SCAN run on ordered CrTa0.5Nb0.5O4 (Imm2) finished: magnetization M = 0.50 μ_B/atom
PW91 run on CCrNTi (P4/mmm) (remark: not the ground state) finished: magnetization M = 0.51 μ_B/atom
PBE run on Mn5S8 (C2/m) finished: magnetization M = 0.17 μ_B/atom
LDA run on B2Fe5Si (I4/mcm), biaxial ε∥ = -1.6%, (001) plane finished: magnetization M = 1.00 μ_B/atom [experimental value: unstrained B2Fe5Si (tetragonal Cr5B3 type, I4/mcm): saturation moment per atom 1.133 μB (ceramic, 5 K, SQUID magnetometry)]
revPBE run on Fe2RuNiB2 (Fmm2) finished: magnetization M = 0.81 μ_B/atom
LDA (VWN) run on NiCo2Ag intermetallic (P4/mmm) finished: magnetization M = 1.00 μ_B/atom
r²SCAN run on mercury cobalt fluoride (HgCoF4) (Pbcn) finished: magnetization M = 0.00 μ_B/atom
rSCAN run on rutile F2Fe, biaxial ε∥ = -1%, (001) plane finished: magnetization M = 0.00 μ_B/atom [experimental value: F2Fe (amorphous): saturation moment per atom 1.3 μB (film, approximate; saturated at high field, below 21 K, magnetization)]
PBEsol run on Mo2IrCo intermetallic (P3m1), biaxial ε∥ = +1%, (0001) plane finished: magnetization M = 0.16 μ_B/atom
HSE06 run on BrCrS (Pmmn), magnetic ordering: ferromagnetic finished: magnetization M = 1.00 μ_B/atom [experimental value: BrCrS (orthorhombic layered van der Waals, Pmmn): saturation moment per atom 0.9167 μB (single crystal, in a saturating field, magnetization)]
LAK run on Fe3PtNi2 intermetallic (P4/mmm) finished: magnetization M = 1.85 μ_B/atom
r²SCAN run on rubidium platinum iron fluoride (RbPtFeF5) (Imma) finished: magnetization M = 0.00 μ_B/atom